hexagonal Br₂ITl₃ [P6̄m2, No. 187] | PET-MAD-S 1.6 (machine-learned potential) | mean atomic volume: 39.2 Å3/atom
zirconium(IV) oxide, (010)-oriented slab, approximately 8 Å thick | LDA | conduction band minimum below the vacuum level: 1.38 eV
orthorhombic tin(II) oxide [Pmn2₁, No. 31], freestanding sheet, 3 ML | PBEsol+D3 | calculated band gap Eg: 1.69 eV; vs experiment: SnO (P4/nmm): optical gap = 4.2 eV (nanostructure, 1 layer, electron energy-loss onset)
vanadium(IV) oxide(R) | GGA-PBEsol | length of lattice vector a: 4.539 Å | c: 2.804 Å | density: 4.769 g/cm^3 | average nearest-neighbour interatomic distance: 1.905 Å | closest atom–atom distance: 1.905 Å; vs experiment: a = 4.556, c = 2.86 Å (rutile, high-temperature form), density = 4.65 g/cm³ (tetragonal, theoretical density)
rhombohedral AlNbN₂ (aluminum niobium nitride) [R3̄m, No. 166] | LDA (remark: doubtful) | average vF: 4.728 10⁵ m/s
monoclinic Ge₄MgO₁₂Zn₃ [C2, No. 5] | GGA-PBE | energy of mixing ΔE_mix (reference states: MgGeO₃ and ZnGeO₃, both in space group C2/c): 0.188 meV/atom
wurtzite gallium monoarsenide | GGA-PBE | calculated widest DOS gap near the Fermi level EF: 0.616 eV | calculated HOMO-LUMO gap: 0.616 eV; vs experiment: GaAs (cubic, F-43m): band gap = 1.4 eV (298 K)
CuPt-ordered AlAs₂Ga(112̄0) surface, 10.2 Å thick | HSE06@PBE | calculated band gap Eg: 1.43 eV
MgZn2O3 [P3m1], neutral O vacancy (site 4 of 6), 36-atom cell, from the pure elements | LDA (remark: doubtful: it includes the strain energy of another functional's geometry) | formation energy E_f: 4.35 eV
WC-type molybdenum monocarbide(112̄0) surface, 7.3 Å thick | LDA | work function: 4.68 eV; vs experiment: MoC (phase not stated): work function = 3.8 eV
MgZnO2 [P3m1], (11-20) surface, 4.9 Å film | GGA-PBE | average nearest-neighbour interatomic distance: 1.926 Å | height difference between the highest and lowest nuclei in the film: 3.323 Å | closest atom–atom distance: 1.886 Å
H2FeO2 [P-3m1], sheet, 3 layers | LDA+U (remark: doubtful) | magnetic moment per atom: 0.80 μB per atom
rhombohedral CdHgSSe(112̄0) surface [R3m, No. 160], 4.2 Å thick | GGA-PBEsol | calculated band gap Eg: 1.53 eV
monoclinic CGeSi₈Sn₆ [Cm, No. 8] | PET-MAD-S 1.6 (machine-learned potential) | isotropic aggregate VS: 2.760 km/s | Debye temperature from elastic constants: 318.7 K
tetragonal sodium tetrafluoroaurate(III) [I4/mcm, No. 140] | HSE06@PBE | calculated widest DOS gap near the Fermi level EF: 4.101 eV | calculated HOMO-LUMO gap: 4.101 eV
double perovskite La₂MgO₆Ti(010) surface, 5.6 Å thick | LDA | calculated band gap Eg: 3.25 eV